First-principles data

Crystal	Space group	Functional	Result	expt.
Sc6P2S	P21/c	DFT (r2SCAN)	field gradient Vzz (P) 2.16 ×10²¹ V/m²; field gradient's asymmetry (P) 0.77; field gradient Vzz (S) -1.96 ×10²¹ V/m²; field gradient's asymmetry (S) 0.95; quadrupole coupling size (S) 3.30 MHz; highest NQR line (S) 1.88 MHz	-
Mn7Ru6	C2	DFT (r2SCAN)	states at the Fermi level 0.62 per eV per atom	-
Sc2TiRu2	Cmmm	DFT (r2SCAN)	plasma frequency 3.92 eV; rms Fermi velocity 4.92 ×10⁵ m/s; resistivity times mean free path 16.6 ×10⁻¹⁶ Ω m²; lowest plasma frequency 3.47 eV; highest plasma frequency 4.45 eV; resistivity times mean free path along best axis 12.8 ×10⁻¹⁶ Ω m²	-
Ca2Pt4InSn3	P-4m2	DFT (r2SCAN)	interband ε2 (3 eV) 6.6; interband ε2 (5 eV) 6.5	-
CaLa2FeO6	C2/m	r2SCAN+U	electron density of states mass 5.6 m_e; effective density of conduction states at 300 K 3.4e+20 per cm³; distance to the next conduction band of its spin 1.07 eV; hole mass 2.4 m_e; hole density of states mass 4.2 m_e; effective density of valence states at 300 K 2.2e+20 per cm³	-
Tl2Pb2Te3	C2/m	r2SCAN+rVV10	distance to the next valence band 0.34 eV	-
Rb3TeSe	P-6	r2SCAN + spin-orbit coupling	valence spin splitting 2 meV; conduction spin splitting 0.00 meV	-
Na4Np3TiS8	R-3m	DFT (r2SCAN)	spin polarisation of current 100 %	-
Sr2CoCuP2	P-6m2	DFT (r2SCAN)	mean Bader charge (Sr) 1.40 e; mean Bader charge (Co) 0.01 e; mean Bader charge (Cu) -0.07 e; mean Bader charge (P) -1.37 e	-
RhBr2Cl	Fddd	r2SCAN+rVV10	nearest neighbours (Rh–Cl) 2.36 Å; nearest neighbours (Rh–Br) 2.47 Å	-
Ti3Al5	I4/mmm	DFT (r2SCAN)	interband ε2 (3 eV) 14; interband ε2 (5 eV) 15	-
Ba3As4O	P21/c	r2SCAN+rVV10	shear modulus 16.7 GPa; Young's modulus 43.0 GPa; Poisson ratio 0.29; density 5.34 g/cm³; hydrostatic bulk modulus 33.3 GPa; universal anisotropy index 0.25	-
Mg3Fe2O5	P-1	r2SCAN+U	shear modulus 92.5 GPa; Young's modulus 235 GPa; Poisson ratio 0.27; density 4.54 g/cm³; hydrostatic bulk modulus 170 GPa; universal anisotropy index 0.70	Mg0.6Fe0.4O (alloy, NaCl-type cubic, Fm-3m): bulk modulus = 157 GPa (300 K, hydrostatic static compression)
Ca3Ge3Si	C2/m	DFT (r2SCAN)	nearest neighbours (Ge–Si) 2.50 Å; nearest neighbours (Ge–Ge) 2.57 Å; nearest neighbours (Ca–Ge) 2.97 Å	-
Pd2CuAg	P4/mmm	DFT (r2SCAN)	shear modulus 48.0 GPa; Young's modulus 131 GPa; Poisson ratio 0.36; density 10.9 g/cm³; hydrostatic bulk modulus 154 GPa; universal anisotropy index 1.6	-
C26H39Cl2N2O4Sc	C2	r2SCAN+rVV10	elastic constant (C44) 4.2 GPa; elastic constant (C55) 6.9 GPa; elastic constant (C66) 5.1 GPa; elastic constant (C15) -2.3 GPa; elastic constant (C25) 1.5 GPa; elastic constant (C35) -2.2 GPa	-
YTiAu4	P4/mmm	DFT (r2SCAN)	electrons per atom (filled shells, Y 4d) 2.3; band centre from the Fermi level (filled shells, Y 4d) -3.03 eV; electrons per atom (filled shells, Ti 3d) 2.9; band centre from the Fermi level (filled shells, Ti 3d) -1.86 eV; electrons per atom (filled shells, Au 5d) 9.6; band centre from the Fermi level (filled shells, Au 5d) -4.95 eV	-
Tl2TbBiSe4	P2/m	r2SCAN+rVV10	distance to the next valence band 1.05 eV	-
K11LiMn4O16	I-42m	r2SCAN+U	theoretical band gap 2.33 eV	-
La2Pt2Au	P4/mbm	DFT (r2SCAN)	reflectance (450 nm) 46 %; reflectance (550 nm) 42 %; reflectance (633 nm) 50 %; reflectance (650 nm) 50 %	-
Li2NpZrO6	R3	hybrid DFT (HSE06)	theoretical band gap 3.91 eV	-
Ba2Pt3InSn4	P-4m2	DFT (r2SCAN)	states at Fermi level with spin-orbit coupling 0.41 per eV per atom	-
Ta3AlB8	P6/mmm	DFT (r2SCAN)	permittivity at 633 nm (ε1) -6.1; permittivity at 633 nm (ε2) 23	-
Pd2AuGe4	R-3m	DFT (r2SCAN)	states at the Fermi level 0.34 per eV per atom	-
NbWNi14	P4/mmm	DFT (r2SCAN)	formation energy -0.05 eV/atom	-
VMnCo4Si2	R-3m	DFT (r2SCAN)	log moment slope with log volume 0.24; hydrostatic bulk modulus 231 GPa	-
Ca3NiAl3Ge2	P-62m	DFT (r2SCAN)	interband ε2 (0.5 eV) 7.9; interband ε2 (0.75 eV) 12; interband ε2 (1 eV) 21; interband ε2 (1.25 eV) 35; interband ε2 (1.5 eV) 21; interband ε2 (2 eV) 27	-
HfNiIrGa	F-43m	DFT (r2SCAN)	volume 14.9 Å³/atom	-
CaGaN	P4/nmm	hybrid DFT (HSE06)	theoretical band gap 0.00 eV	-
Ba2SrCr2O8	P1	r2SCAN+U	bulk over shear modulus 2.45; longitudinal sound speed 4.95 km/s; transverse sound speed 2.55 km/s; mean sound speed 2.85 km/s; Debye temperature 343 K; minimum lattice thermal conductivity 0.91 W/(m K)	-
BaAgZnSn2	I-4m2	DFT (r2SCAN)	plasma frequency 4.36 eV; rms Fermi velocity 7.76 ×10⁵ m/s; resistivity times mean free path 21.1 ×10⁻¹⁶ Ω m²; lowest plasma frequency 3.83 eV; highest plasma frequency 4.60 eV; resistivity times mean free path along best axis 19.7 ×10⁻¹⁶ Ω m²	-
Y2RhPt3In2	P3m1	DFT (r2SCAN)	bulk modulus 133 GPa	-